First-principles data

- Al4As3Sb (space group Pmm2), -0.8% isotropic strain within the (100) plane: PET-MAD-S 1.6 (machine-learned potential) (remark: without LO-TO splitting) highest optical phonon frequency at Γ 377 cm^-1
- As5SbSe4Te5 (space group Cm): MACE-MPA-0 (machine-learned potential) (remark: without LO-TO splitting) highest optical phonon frequency at Γ 218 cm^-1
- Pd5NiTe6 (space group P-3m1): PET-OMat-S (machine-learned potential) (remark: without LO-TO splitting) highest optical phonon frequency at Γ 192 cm^-1
- Hg2O (space group Pn-3m): MACE-MPA-0 (machine-learned potential) (remark: without LO-TO splitting) highest optical phonon frequency at Γ 259 cm^-1
- SiGe (space group Pmma), -3% biaxial strain in the (010) plane: AM05 (remark: without LO-TO splitting) highest optical phonon frequency at Γ 511 cm^-1 [lab value: Si0.5Ge0.5 (diamond-type random alloy, Fd-3m): highest zone-centre phonon 490 cm⁻¹ (film, 300 K, Raman scattering)]
- Li6CuCl8 (space group Fm-3m): MACE-MPA-0 (machine-learned potential) (remark: without LO-TO splitting) highest optical phonon frequency at Γ 351 cm^-1
- HfSiO4 (space group F-43m): DFT (PBEsol) (remark: without LO-TO splitting) highest optical phonon frequency at Γ 1071 cm^-1 [lab value: HfSiO4 (I41/amd): highest zone-centre phonon 1022 cm⁻¹ (powder, Raman spectroscopy)]
- CaMg2PBi (space group P3m1), ε_biax = +3.6% in the (11-20) plane, all other strains zero: DFT (PBEsol) (remark: without LO-TO splitting) highest optical phonon frequency at Γ 270 cm^-1
- IrSi (space group F-43m), at 12 GPa: DFT (PBEsol) (remark: without LO-TO splitting) highest optical phonon frequency at Γ 463 cm^-1
- AgAl3 (space group Pm-3m): EAM (force field) (remark: without LO-TO splitting) highest optical phonon frequency at Γ 273 cm^-1
- wurtzite InSb (space group P6_3mc), ε_biax = +1% in the (11-20) plane, all other strains zero: DFT (PBE) (remark: without LO-TO splitting) highest optical phonon frequency at Γ 162 cm^-1 [lab value: unstrained InSb (zincblende, F-43m): highest zone-centre phonon 179.6 cm⁻¹ (300 K, polarized micro-Raman)]
- WMo (space group Cmmm), +0.8% isotropic strain within the (100) plane: CHGNet 0.3.0 (machine-learned potential) (remark: without LO-TO splitting) highest optical phonon frequency at Γ 147 cm^-1